Simulation summary

[r²SCAN+D4] AgHgSI in Pmma: holes' least distance to the next band, among the states near their edge = 0.00 eV, hole mass in the lightest direction = 0.83 mₑ, hole mass in the heaviest direction = 5.59 mₑ, holes' distance to the next band at their edge = 0.29 eV
[r²SCAN+D4] ScTeBr in Pmmn: holes' least distance to the next band, among the states near their edge = 0.66 eV, hole mass in the lightest direction = 0.20 mₑ, hole mass in the heaviest direction = 48.62 mₑ, holes' distance to the next band at their edge = 0.82 eV, ratio of the heaviest to the lightest hole mass within the layers = 2.3, hole mass in the lightest direction within the layers = 0.20 mₑ
[r²SCAN+D4] Bi(OH)S in P21: holes' least distance to the next band, among the states near their edge = 0.49 eV, hole mass in the lightest direction = 0.67 mₑ, hole mass in the heaviest direction = 1.08 mₑ, holes' distance to the next band at their edge = 1.02 eV
[r²SCAN+D4] HfSe2S in P21/m: holes' least distance to the next band, among the states near their edge = 0.00 eV, hole mass in the lightest direction = 0.43 mₑ, hole mass in the heaviest direction = 16.05 mₑ, holes' distance to the next band at their edge = 0.17 eV, mean electron mass within the layers = 0.22 mₑ
[r²SCAN+U+rVV10] delafossite silver chromite: holes' least distance to the next band, among the states near their edge = 0.18 eV, hole mass in the lightest direction = 1.96 mₑ, hole mass in the heaviest direction = 2.61 mₑ, holes' distance to the next band at their edge = 0.52 eV
[r²SCAN+D4] AgHg2AsCl2 in I-42d: holes' least distance to the next band, among the states near their edge = 0.52 eV, hole mass in the lightest direction = 1.50 mₑ, hole mass in the heaviest direction = 1.53 mₑ, holes' distance to the next band at their edge = 0.61 eV
[r²SCAN+D4] platinum(II) sulfide in P4_2/mmc: holes' least distance to the next band, among the states near their edge = 0.00 eV, hole mass in the lightest direction = 0.60 mₑ, hole mass in the heaviest direction = 2.76 mₑ, holes' distance to the next band at their edge = 0.00 eV, limited density-of-states mass of the electrons = 1.15 mₑ
[r²SCAN+U] wolframite-type iron vanadate: holes' least distance to the next band, among the states near their edge = 0.16 eV, hole mass in the lightest direction = 1.14 mₑ, hole mass in the heaviest direction = 3.37 mₑ, holes' distance to the next band at their edge = 0.41 eV, distance from the electrons' edge to the other spin's = 0.00 eV, distance from the holes' edge to the other spin's = 0.00 eV
[r²SCAN+D4] germanium selenide in Pnma: holes' least distance to the next band, among the states near their edge = 0.11 eV, hole mass in the lightest direction = 0.58 mₑ, hole mass in the heaviest direction = 1.55 mₑ, holes' distance to the next band at their edge = 0.44 eV, mean electron mass within the layers = 1.22 mₑ
[r²SCAN+D4] BiBr3 in R-3: holes' least distance to the next band, among the states near their edge = 0.05 eV, hole mass in the lightest direction = 3.98 mₑ, hole mass in the heaviest direction = 4.46 mₑ, holes' distance to the next band at their edge = 0.38 eV, mean hole mass within the layers = 3.98 mₑ
[r²SCAN+D4] Sb3AsO2S4 in P-1: holes' least distance to the next band, among the states near their edge = 0.32 eV, hole mass in the lightest direction = 0.72 mₑ, hole mass in the heaviest direction = 28.52 mₑ, holes' distance to the next band at their edge = 0.54 eV, mean hole mass within the layers = 2.03 mₑ, distance from the electrons' edge to the other spin's = 0.00 eV
[r²SCAN+U] strontium nickel oxide SrNiO2 in Fd-3m: holes' least distance to the next band, among the states near their edge = 0.03 eV, hole mass in the lightest direction = 1.82 mₑ, hole mass in the heaviest direction = 1.82 mₑ, holes' distance to the next band at their edge = 0.08 eV, distance from the electrons' edge to the other spin's = 0.08 eV, distance from the holes' edge to the other spin's = 0.52 eV
[r²SCAN+D4] BiSbI2 in C2/m: holes' least distance to the next band, among the states near their edge = 0.05 eV, hole mass in the lightest direction = 0.48 mₑ, hole mass in the heaviest direction = 8.19 mₑ, holes' distance to the next band at their edge = 0.11 eV
[r²SCAN+D4] 2H-WS2 in P63/mmc: holes' least distance to the next band, among the states near their edge = 0.62 eV, hole mass in the lightest direction = 0.65 mₑ, hole mass in the heaviest direction = 0.75 mₑ, holes' distance to the next band at their edge = 1.12 eV, mean hole mass within the layers = 0.65 mₑ [measured: WS2 (single-layer 2H, P63/mmc): hole mass 0.45 m_e (monolayer, doped, 85 K, ARPES)]
[r²SCAN+D4] CuHgSeCl in Pmc2_1: holes' least distance to the next band, among the states near their edge = 0.01 eV, hole mass in the lightest direction = 0.47 mₑ, hole mass in the heaviest direction = 23.96 mₑ, holes' distance to the next band at their edge = 0.19 eV, ratio of the heaviest to the lightest hole mass within the layers = 6.3, hole mass in the lightest direction within the layers = 0.47 mₑ
[r²SCAN+D4] gallium tribromide in P6_3/mmc: holes' least distance to the next band, among the states near their edge = 0.00 eV, hole mass in the lightest direction = 0.55 mₑ, hole mass in the heaviest direction = 2.24 mₑ, holes' distance to the next band at their edge = 0.48 eV, limited density-of-states mass of the electrons = 2.09 mₑ